First-principles data

Calculations on CoPdPAs in Pmm2 with MACE-MPA-0 (machine-learned potential) (remark: doubtful: it relaxed to a cell whose proportions differ from the given one's by over 8%) yield a formation energy from the elements of -0.3 eV/atom. Calculations on Hg₂AsCl in R3m, No. 160 with DFT-LDA yield a D(E) averaged from about 0.2 eV below to about 0.2 eV above E_F of 0.149 states/eV per atom. Calculations on SbGaAlN₃ in Cc, No. 9 with SevenNet-0+D3(BJ) (machine-learned potential) yield a formation energy from the elements of -0.5 eV/atom. Calculations on NbTaLi₂O₆ in R3̄, No. 148 (-0.5% uniaxial strain along [11-20]) with revPBE (remark: doubtful) yield a m_h* (harmonic average over directions) of 1.753 m0. Calculations on Y₅Si₃H in P6₃/mcm, No. 193 with DFT (PBE) yield a mean atomic volume of 22 Å3/atom. With AM05, we obtain for V₃TaC₄ in Pm3̄m, No. 221 a B_0 of 329 GPa. Calculations on CoRh2O4 in Fd-3m with DFT (r2SCAN) yield a magnetic moment of 0.0 μ_B/atom. Calculations on Li2BiNbO6 in R3 with RPBE yield a conduction-band effective mass of 0.78 m0. Calculations on AuAgSe in Cmme, No. 67 with rev-vdW-DF2 yield a m_h* (harmonic average over directions) of 0.619 m0. Calculations on ZrVW in Imma with DFT (PBE) yield a D(E) averaged from about 0.2 eV below to about 0.2 eV above E_F of 1.197 states/eV per atom. With DFT (r2SCAN), we obtain for PbCl₂ (plumbous chloride) in P4₂/mnm, No. 136 a m_h* (harmonic average over directions) of 1.208 m0. With HSE06@PBE, we obtain for MgTe in Fm-3m (-2% uniaxial strain along [111]) a theoretical energy band gap of 0.9 eV. In the lab, unstrained MgTe (F-43m) shows a band gap of 3.6 eV. Calculations on BiAu₂ in Fd3̄m, No. 227 with DFT (PBE) yield a length of lattice vector a of 8.085 angstrom, a mass density of 15.15 g/cc and an average nearest-neighbor distance ⟨d_NN⟩ of 3.023 angstrom. Measurements on it find a = 7.958 Å and a density of 15.891 g/cm³ (maldonite, X-ray density). Calculations on CaSrPI in P4/mmm, No. 123 with DFT (PBE) yield a D(E) averaged from about 0.2 eV below to about 0.2 eV above E_F of 0.132 states/eV per atom. With DFT (PBE), we obtain for Nb4AlCN4 in R3m (at 7.5 GPa) a D(E) averaged from about 0.2 eV below to about 0.2 eV above E_F of 0.272 states/eV per atom. Calculations on trirutile cobalt(II) tantalate (+1.5% uniaxial strain along [100], other dimensions held) with DFT (PBEsol) yield a magnetic moment of 0.3 μ_B/atom.